Computed values

Task: estimate the r2SCAN meta-GGA result for TaCu (Pm-3m) (CsCl-type input structure).
Answer: density 13.63 g cm⁻³, mean nearest-neighbour distance 2.685 Å, lattice parameter along the a axis 3.100 Å and min. NN distance for Cu 2.685 Å

Q: What does GGA-PBEsol give for GaIn2N3 (P3m1)?
A: The density is 6.691 g cm⁻³, the mean nearest-neighbour distance is 2.046 Å, the lattice parameter along the a axis is 3.410 Å, the c lattice constant is 8.411 Å and the avg. NN distance at the In site (4 neighbors) is 2.133 Å.

Q: What does GGA-PBEsol give for gamma-MgH2 (Pbcn) (started as Pbcn)?
A: The density is 1.486 g cm⁻³, the mean nearest-neighbour distance is 1.902 Å, the lattice parameter along the a axis is 4.469 Å, the lattice constant b is 5.386 Å, the c lattice constant is 4.889 Å and the min. NN distance for Mg is 1.902 Å.
In experiments on it, a = 4.521, b = 5.438, c = 4.934 Å (295 K, powder diffraction, on the paper's own axes). In experiments on MgH2 (P42/mnm), the density is 1.45 g/cm³.

Q: What does GGA-PBE give for LiCo6N4 (P-6m2)?
A: The density is 7.404 g cm⁻³, the mean nearest-neighbour distance is 2.023 Å, the lattice parameter along the a axis is 6.037 Å, the c lattice constant is 2.961 Å and the mean first-shell distance at the N site is 2.077 Å.

Task: estimate the GGA-PBEsol result for InS (P6_3/mmc).
Answer: density 5.609 g cm⁻³, mean nearest-neighbour distance 2.800 Å, lattice parameter along the a axis 3.794 Å, c lattice constant 6.975 Å and min. NN distance for In 2.800 Å
In experiments on InS (Pnnm), the density is 5.18 g/cm³.

Q: What does GGA-PBEsol give for Cs2NaFeF6 (Fm-3m) (-3% biaxial strain in the (001) plane)?
A: The density is 4.758 g cm⁻³, the mean nearest-neighbour distance is 2.198 Å, the minimum first-shell coordination distance d_min of F is 1.954 Å, the first-shell F bond distance (max.) is 1.978 Å and the ε_zz (z normal to the (001) plane) is 3.321 %.

Q: What does GGA-PBE give for Mn6Pt5Co (Pmmm)?
A: The density is 12.96 g cm⁻³, the mean nearest-neighbour distance is 2.645 Å, the lattice parameter along the a axis is 2.931 Å, the lattice constant b is 5.863 Å, the c lattice constant is 10.17 Å and the avg. NN distance at the Co site (12 neighbors) is 2.689 Å.

Task: estimate the rev-vdW-DF2 result for TaW3Te8 (Imm2) (remark: doubtful).
Answer: density 9.426 g cm⁻³

Q: What does GGA-PBEsol give for Nb3WIr4Si4 (Pm)?
A: The density is 12.85 g cm⁻³, the mean nearest-neighbour distance is 2.465 Å, the lattice parameter along the a axis is 6.357 Å, the lattice constant b is 3.777 Å, the c lattice constant is 7.231 Å and the β (conventional cell) is 90.17 degrees.

Task: estimate the r2SCAN+D3(BJ) result for arsenolite (As2O3) (Fd-3m).
Answer: density 4.048 g cm⁻³
When it is measured, the density is 3.87 g/cm³ (arsenolite, 298 K, X-ray density).

Task: estimate the GGA-PBE result for K2BaSi4 (Ima2).
Answer: density 2.520 g cm⁻³, mean nearest-neighbour distance 2.805 Å, lattice parameter along the a axis 10.04 Å, lattice constant b 19.20 Å, c lattice constant 8.970 Å and mean first-shell distance at the K site 3.579 Å

Q: What does GGA-PBEsol give for GaSb (Cmcm)?
A: The density is 6.980 g cm⁻³, the mean nearest-neighbour distance is 2.836 Å, the lattice parameter along the a axis is 5.646 Å, the lattice constant b is 6.251 Å, the c lattice constant is 5.163 Å and the min. NN distance for Ga is 2.836 Å.
In experiments on GaSb (F-43m), the density is 5.619 g/cm³ (single crystal, 293 K).